Simulation summary

[AM05] CdZnSSe (R3m): volume = 24.3 Å³/atom
[HSE06] InSbSe2Te, freestanding sheet: theoretical smallest direct gap = 1.545 eV
[HSEsol] tin disulfide, freestanding sheet, 2L, parallel, top-layer S over bottom-layer Sn: ionization potential = 7.36 eV
[PBE] Sn2Pb2S2TeSe (Pm), periodic 1/1 multilayer: volume = 29.0 Å³/atom
[PBE+D3(BJ)] ZrAsBr, freestanding sheet, 180°-twisted bilayer, As-on-Br stacking: binding energy of the two layers = 0.267 J/m²
[MACE-MPA-0 (machine-learned potential)] GaAlIn2As4 (Pm), periodic 3/3 multilayer: volume = 26.6 Å³/atom
[PBE] InAlGa2P4 (P222), periodic 3/3 multilayer: density = 3.797 g/cm³, mean distance to the nearest neighbour = 2.410 Å, lattice constant a = 5.611 Å, lattice constant b = 5.630 Å, lattice constant c = 16.82 Å, mean distance from Al to its 4 nearest neighbours = 2.391 Å
[MACE-MPA-0+D3(BJ) (machine-learned potential)] SnSr6GeO2 (Pmma), periodic 2/2 multilayer: volume = 25.7 Å³/atom
[rev-vdW-DF2] GeSb2Se4, freestanding sheet, 180°-twisted bilayer, Se-on-Ge stacking: lattice constant a = 3.998 Å, mean distance to the nearest neighbour = 2.787 Å, height between the outermost atoms = 23.78 Å, spacing of the two layers' centres = 13.30 Å
[LDA] Hf2S2TeSe (Cm), periodic 1/1 multilayer: density of states within about 0.4 eV of the Fermi level = 0.146 states/eV per atom
[MACE-MPA-0 (machine-learned potential)] Ti2Ta3Hf3 (Pmmm), periodic 1/1 multilayer (remark: doubtful: it relaxed to a cell whose proportions differ from the given one's by over 8%): shear modulus (Hill average) = 24.77 GPa, Young's modulus (Hill average) = 70.02 GPa, Poisson's ratio (Hill average) = 0.413, longitudinal speed of sound in a polycrystal = 3.644 km/s, transverse speed of sound in a polycrystal = 1.400 km/s, elastic Debye temperature = 176.3 K
[rev-vdW-DF2] rock-salt ScN (Fm-3m): bulk modulus = 208 GPa [expt.: bulk modulus 221 GPa (powder, synchrotron XRD in a diamond anvil cell to 53.9 GPa)]